First-principles data

AgZnBa₂N [P4/mmm] was studied in SOGGA, where its formation energy per atom equals -0.2 eV atom⁻¹.
Within SevenNet-0 (machine-learned potential), Zn₄SSe₂Te [Cm] is found to have a polycrystalline shear modulus in the Voigt-Reuss-Hill approximation of 19.18 GPa, a VRH Young's modulus of 51.63 GPa, a Poisson's ratio (Voigt–Reuss–Hill average) of 0.346, a longitudinal acoustic velocity (polycrystalline average) of 4.048 km/s, a polycrystalline shear wave velocity of 1.963 km/s and a Debye characteristic temperature from elastic data of 227.2 K.
Within r2SCAN, Ca₂SrO₃ [P-3m1] is found to have a unit cell dimension a of 3.474 Å, a cell parameter along the c axis of 8.535 Å, a mass per unit volume of 4.016 g/cm^3 and an average nearest-neighbour interatomic distance of 2.443 Å.
Within MS1, zinc-blende HgSe [F-43m] (-3% biaxial strain in the (111) plane) is found to have a volume of 28 Å³ per atom. In experiments on unstrained HgSe (F-43m), the volume is 28.15 Å³/atom (diffraction).
tellurium dioxide [Pmc2₁] was studied in rVV10, where its maximum zone-centre vibrational frequency of the computational cell equals 730.8 cm^-1.
Within r2SCAN+SOC, Sc2Bi3Sb3S12 [R3] (remark: doubtful: it includes the strain energy of another functional's geometry) is found to have a mixing enthalpy with respect to R-3 ScBi₃S₆ and R-3 ScSb₃S₆ of 0.377 meV per atom.
Within v2-sregTM, AlPd [Pmmn] (lattice fixed to that of NiAl) is found to have a mean density of states in a window of roughly ±0.2 eV centred on E_F of 0.371 states/eV per atom and an average Fermi velocity of 7.525 10⁵ m/s.
Within PBEsol, Ga3AlP4 [R3m] (-2.4% uniaxial strain along [0001]) is found to have a mean lateral strain ε_lat of 0.498 %.
Within rev-vdW-DF2, antimony nitride [C2/m] is found to have a mass per unit volume of 3.611 g/cm^3, an average nearest-neighbour interatomic distance of 1.993 Å, a unit cell dimension a of 7.094 Å, a b-axis length of 4.109 Å, a cell angle beta (conventional cell) of 106.5 degrees and an average nearest-neighbor distance at the 3-coordinate Sb site of 2.881 Å.
SnCuHf [P-6m2] was studied in r2SCAN, where its intrinsic resistivity at 300 K equals 84 μΩ cm.
Within GW (G0W0 from HSE06), LaCa₄B₃O₁₀ [Cm] is found to have a calculated band gap of 6.9 eV.
Ni₂ScP₂ [P-3m1] was studied in vdW-DF-C09 (remark: doubtful: the average over energy may be far from the value at the Fermi level itself, and can even change the other way), where its mean density of states in a window of roughly ±0.2 eV centred on E_F equals 0.751 states/eV per atom.
Within r2SCAN+D3(BJ), AlAgSeTe [I2₁2₁2₁] is found to have a calculated band gap of 1.6 eV.
Within LDA, Ga₄PAs₂Bi [Amm2] is found to have a lowest zone-center optical phonon frequency (negative if imaginary) of 25.09 cm^-1.
Ga2Sb2TeS3Se2 [P1] was studied in r2SCAN (remark: doubtful), where its electron effective mass equals 0.36 m0.
AlCuPtTi [F-43m] was studied in MS-B86bl, where its mean density of states in a window of roughly ±0.2 eV centred on E_F equals 0.399 states/eV per atom and its average Fermi velocity equals 2.843 10⁵ m/s.
Within r2SCAN, L1₁-ordered CuPt ((11-20) in-plane biaxial strain of +4.5%) is found to have a cell parameter along the c axis of 13.36 Å, a mass per unit volume of 14.86 g/cm^3, an average nearest-neighbour interatomic distance of 2.640 Å, a shortest Cu nearest-neighbour distance of 2.640 Å, a distance from copper to the furthest atom in its first coordination sphere of 2.790 Å and a strain component in the direction normal to (11-20) of -2.813 %. When unstrained CuPt (hongshiite, R-3m) is measured, the density is 15.63 g/cm³. When unstrained CuPt (L1_1 (rhombohedral, ordered), R-3m) is measured, a = 2.7, c = 12.9 Å.
MoWTa₂C₄ [Pmm2] (lattice fixed to that of Ta₂WMoN₄) was studied in TM, where its mean density of states in a window of roughly ±0.2 eV centred on E_F equals 0.536 states/eV per atom.
Hf5ZrAs8 [I-4] was studied in HSE06, where its volume equals 19 Å³ per atom.
Al2GaB2P5 [Cm] was studied in r2SCAN, where its volume equals 17 Å³ per atom.
Within r2SCAN, TiAl [Cmme] is found to have a formation energy per atom of -0.2 eV atom⁻¹. Experimentally, TiAl (P4/mmm) has a formation enthalpy of -17.4 kcal/mol (298 K).
Within PBEsol, SnZn₃O [Pm-3m] is found to have a mean density of states in a window of roughly ±0.2 eV centred on E_F of 0.389 states/eV per atom.
Au₃Pt [P4/mmm] was studied in r2SCAN, where its mean density of states in a window of roughly ±0.2 eV centred on E_F equals 0.376 states/eV per atom and its average Fermi velocity equals 8.922 10⁵ m/s.
Within LMBJ, AlCdPSe [R3m] is found to have a calculated lowest direct band-gap energy E_dir of 2.433 eV.